With DFT (LDA), we obtain for alpha-copper(I) gallium oxide a V/N of 10.5 Å³ per atom. In the lab, it shows a volume of 11.32 Å³/atom (diffraction).

Calculations on HgNa₂O₂ (I4/mmm, #139) with DFT-PBE yield a V/N of 16.2 Å³ per atom. In the lab, HgNa2O2 (I4/mmm) shows a volume of 15.58 Å³/atom (diffraction).

With DFT-PBEsol, we obtain for Ruddlesden-Popper dibarium stannate (I4/mmm, #139) (under an applied pressure of 3 GPa) a V/N of 15.8 Å³ per atom. Experimentally, Ba2SnO4 (I4/mmm) at ambient pressure has a volume of 16.17 Å³/atom (diffraction).

With DFT-PBEsol, we obtain for CuIrMoW (Pmm2, #25) a V/N of 14.1 Å³ per atom.